DFT results

Within GGA-PBEsol, Ba3Ca2O9Sc [No. 164] is found to have a volume of 15.8 Å³/atom.
Fe7Sn [I4/mmm] was studied in r²SCAN, where its volume equals 12.7 Å³/atom.
Within GGA-PBEsol, MoRu2Ni [P4/mmm] (+0.8% uniaxial strain along [100]) is found to have a volume of 13.1 Å³/atom.
Within rVV10, HgS3Sn2 [No. 139] is found to have a volume of 24.3 Å³/atom.
Within HSE, AlAs3Ga3Sb [No. 160] is found to have a volume of 24.3 Å³/atom.
Nb5Ga2C3 [R-3m] was studied in PET-OMat-S (machine-learned potential), where its volume equals 14.1 Å³/atom.
As measured, Bi2O6Sr (P-31m) at ambient pressure has a volume of 15.77 Å³/atom (diffraction). Within MS-PBEl, Bi2O6Sr [No. 162] (P = 5 GPa) is found to have a volume of 15.7 Å³/atom.
MoN3TaW [No. 146] (under uniaxial strain of +0.75% in the [0001] direction) was studied in GGA-PBEsol, where its volume equals 10.1 Å³/atom.
Experiment gives O2Sn (P42/mnm) a volume of 11.92 Å³/atom (diffraction). O2Sn [No. 87] was studied in MACE-MPA-0 (machine-learned potential), where its volume equals 15.6 Å³/atom.
Within HSE06+D3, O1-NiO2 [No. 164] (under uniaxial strain of -3% in the [0001] direction) is found to have a volume of 9.8 Å³/atom.
Within LDA, O4Ru [No. 15] ((001)-plane biaxial strain: +1%) is found to have a volume of 13.4 Å³/atom.
AlInS3 [No. 194] ((10-10)-plane biaxial strain: +1%) was studied in PET-MAD-S 1.6 (machine-learned potential), where its volume equals 20.9 Å³/atom.